{"compound": "orthorhombic dizinc titanate", "space_group": "Pnma, No. 62", "system": "H_{i}", "method": "the study of a defect (r2SCAN, against HSE06's band edges, with one trapped carrier's self-interaction removed)", "defect formation energy E_f (EF at midgap, most favorable chemical potentials) [eV]": 0.22}
{"compound": "triclinic Pb2Mn5O12", "space_group": "P-1, No. 2", "method": "r2SCAN+U+rVV10", "mean atomic volume [Å3/atom]": 13}
{"compound": "tetragonal Mg24Zn4CrV3O32", "space_group": "P4/mmm, No. 123", "method": "r2SCAN+U", "mean atomic volume [Å3/atom]": 10}
{"compound": "orthorhombic Ba2AgO3", "space_group": "Immm, No. 71", "system": "V_{Ba}^{0}, Ba-rich chemical potentials", "method": "r2SCAN+rVV10", "E_f [eV]": 6.2}
{"compound": "cubic MnRh4Ga3", "space_group": "Fd-3m, No. 227", "method": "r2SCAN meta-GGA", "bulk modulus B [GPa]": 206}
{"compound": "Ti8Ge16O47Te", "space_group": "P1", "method": "HSE06 hybrid DFT", "magnetization M [μ_B/atom]": 0.0}
{"compound": "tetragonal CaSiAs2", "space_group": "I-42d, No. 122", "method": "HSE06 hybrid DFT", "Nv*K* for holes (HSE06)": 1.2, "hole mass mh along the lowest-mass direction with the HSE06 hybrid functional [mₑ]": 0.18, "largest principal hole effective mass (HSE06) [mₑ]": 0.54, "min[E_VB1(k) − E_VB2(k)] for the top two valence bands near the VBM (HSE06) [eV]": 1.24, "assured valence-band Fermi surface complexity factor Nv*K* from HSE06": 1.2, "assured DOS mass md* for holes from HSE06 [mₑ]": 0.36}
{"compound": "triclinic CdZn3In2Al2As4S4 (100) surface", "space_group": "P1, No. 1", "method": "DFT-LDA", "surface energy σ [J/m^2]": 0.5}
{"compound": "tetragonal Li4DyAl8", "space_group": "I4/mmm, No. 139", "method": "r2SCAN meta-GGA", "formation energy from the elements [eV/atom]": -0.2}
{"compound": "triclinic CuCd3InS5", "space_group": "P1, No. 1", "method": "r2SCAN meta-GGA", "formation energy from the elements [eV/atom]": -0.7}
{"compound": "triclinic iridium disulphide", "space_group": "P-1, No. 2", "method": "r2SCAN meta-GGA", "density ρ [g/cc]": 7.52, "energy relative to competing phases [meV per atom]": 101, "cohesive energy Ec [eV/atom]": 4.76, "Fermi-level density of states [per eV per atom]": 0.12, "experiment": "IrS2 (Pnma): cohesive energy 4.77 eV per atom; IrS2 (orthorhombic, Pnma): density 8.43 g/cm³"}
{"compound": "orthorhombic Sc2Os (011) surface", "space_group": "Pnma, No. 62", "method": "r2SCAN meta-GGA", "surface energy σ [J/m^2]": 1.5}
{"compound": "tetragonal CsMgSb", "space_group": "P4/nmm, No. 129", "method": "r2SCAN+rVV10", "formation energy from the elements [eV/atom]": -0.8}
{"compound": "trigonal Hf2PbB3", "space_group": "P-3m1, No. 164", "method": "r2SCAN meta-GGA", "density ρ [g/cc]": 11.69, "cohesive energy Ec [eV/atom]": 6.46, "Fermi-level density of states [per eV per atom]": 0.282}
{"compound": "Pd3As", "space_group": "I-4", "system": "element: H", "method": "the filling of voids (a learned potential's choice of filling)", "hydrogen atoms accommodated per host formula unit": 0.25}
{"compound": "δ′-Ti2N", "space_group": "I41/amd", "method": "DFT (PBEsol)", "mean atomic volume [Å3/atom]": 12, "experiment": "volume 12.58 Å³/atom (diffraction)"}
{"compound": "Nb4Al", "space_group": "Fmmm", "system": "(117) surface", "method": "r2SCAN meta-GGA", "surface energy σ [J/m^2]": 2.3}
{"compound": "monoclinic BiP9", "space_group": "P21, No. 4", "method": "HSE06 hybrid DFT", "formation energy from the elements [eV/atom]": 0.1}
{"compound": "hexagonal MoCoSi", "space_group": "P-62m, No. 189", "method": "r2SCAN meta-GGA", "shear elastic modulus [GPa]": 122, "elastic modulus [GPa]": 315}
{"compound": "MgTi3N", "space_group": "Pm-3m", "system": "(100) surface", "method": "r2SCAN meta-GGA", "remark": "on the MgTi side of (100), O next to Mg and Ti, H to Ti", "kinetic barrier to dissociation of surface-bound H2O with the r2SCAN meta-GGA [eV]": 0.39, "r2SCAN saddle-point energy for H2O dissociation [eV]": -0.4}
{"compound": "hexagonal cadmium(II) telluride", "space_group": "P6422, No. 181", "method": "r2SCAN+rVV10", "calculated smallest direct gap [eV]": 0.78, "experiment": "CdTe (F-43m): band gap 1.44 eV (298 K)"}
{"compound": "orthorhombic Bi2TeO6", "space_group": "P212121, No. 19", "method": "HSE06 hybrid DFT", "mean atomic volume [Å3/atom]": 15}
{"compound": "triclinic Mg8Hg3MoSbTe11", "space_group": "P1, No. 1", "method": "r2SCAN+rVV10", "mean atomic volume [Å3/atom]": 34}
{"compound": "rhombohedral HfNbC2 (10-14) surface", "space_group": "R-3m, No. 166", "method": "learned potential, on a structure that it relaxed and DFT didn't", "CO adsorption energy from a machine learning potential (structure relaxed with that potential, not DFT) [eV]": -0.66}
{"compound": "HfTi2N3", "space_group": "C2/m", "method": "r2SCAN meta-GGA", "bulk modulus B [GPa]": 271}
{"compound": "tetragonal CaBe2Ge2", "space_group": "I4/mmm, No. 139", "system": "NM calculation", "method": "r2SCAN meta-GGA", "calculated electronic band gap [eV]": 0.0}
{"compound": "Hf3TaCd2B6", "space_group": "P3m1", "method": "r2SCAN meta-GGA", "shear elastic modulus [GPa]": 95, "elastic modulus [GPa]": 241}
{"compound": "LiCa3ErO5", "space_group": "C2", "method": "r2SCAN, of the electrons alone, at long wavelengths", "refractive index n": 1.885, "birefringence δ": 0.024}
{"compound": "CuNb7S16", "space_group": "P2/c", "method": "r2SCAN+rVV10", "shear elastic modulus [GPa]": 32, "elastic modulus [GPa]": 78}
{"compound": "cubic KBaZrTaO6", "space_group": "F-43m, No. 216", "method": "HSE06 hybrid DFT", "calculated smallest direct gap [eV]": 4.14}
{"compound": "TaW2", "space_group": "I4/mmm", "method": "DFT (PBEsol)", "density ρ [g/cc]": 18.72, "energy relative to competing phases [meV per atom]": -9, "Fermi-level density of states [per eV per atom]": 0.37}
{"compound": "cubic CeTh7O16", "space_group": "Fm-3m, No. 225", "method": "r2SCAN meta-GGA", "mean atomic volume [Å3/atom]": 14}